## BaZnBiH in P3m1
MACE-MPA-0 (machine-learned potential) results
remark: without LO-TO splitting
top zone-centre optical mode: 1158 cm-1

## MoNi₂ in P6/mmm, hexagonal
PBEsol results
remark: without LO-TO splitting
top zone-centre optical mode: 319 cm-1

## MgBeSi₂P₄ in I-4, tetragonal
PET-OMAD-S (machine-learned potential) results
remark: without LO-TO splitting
top zone-centre optical mode: 534 cm-1

## Y₂In₃Ga₃N₈ in P3m1, trigonal
PBEsol results
remark: without LO-TO splitting
top zone-centre optical mode: 701 cm-1

## Al₃NbO₇ in Cmcm, orthorhombic
SevenNet-l3i5 (machine-learned potential) results
remark: without LO-TO splitting
top zone-centre optical mode: 1038 cm-1

## CsRb2I3 in P-3m1
r2SCAN results
remark: without LO-TO splitting
top zone-centre optical mode: 89 cm-1

## Ag₂Ga₂SSe₃ in C2, monoclinic, biaxial ε∥ = +1.6%, (001) plane
N12 results
remark: without LO-TO splitting
top zone-centre optical mode: 322 cm-1

## Pt₅Ag in P4/mmm, tetragonal
PBEsol results
remark: without LO-TO splitting
top zone-centre optical mode: 193 cm-1

## NbW2S4Te2 in Cm, at 3 GPa
rVV10 results
remark: without LO-TO splitting
top zone-centre optical mode: 380 cm-1

## CaScAu₂Ga₂ in P-3m1, trigonal, pressure: 2 GPa
PBEsol results
remark: without LO-TO splitting
top zone-centre optical mode: 232 cm-1

## FeCoSi₂ in P4/mmm, tetragonal
HSE06 results
remark: without LO-TO splitting
top zone-centre optical mode: 372 cm-1

## Mg2Zn2SeTe3 in P-4m2
PBEsol results
remark: without LO-TO splitting
top zone-centre optical mode: 308 cm-1

## NaCaBN₂ in I-4m2, tetragonal
N12 results
remark: without LO-TO splitting
top zone-centre optical mode: 1715 cm-1

## C40 MoSi₂, biaxially strained by +2.4% in the (10-10) plane, cell otherwise fixed
BEEF-vdW results
remark: without LO-TO splitting
top zone-centre optical mode: 377 cm-1
observed: unstrained MoSi2 (I4/mmm): highest zone-centre phonon 440 cm⁻¹ (Raman scattering)

## FeB-type TiSi in Pnma, orthorhombic
CHGNet 0.3.0 (machine-learned potential) results
remark: without LO-TO splitting
top zone-centre optical mode: 361 cm-1

## D03 Fe₃Ga in Fm-3m, cubic
HISS results
remark: doubtful: the result may have an error that comes from the set-up or the analysis; without LO-TO splitting
top zone-centre optical mode: 206 cm-1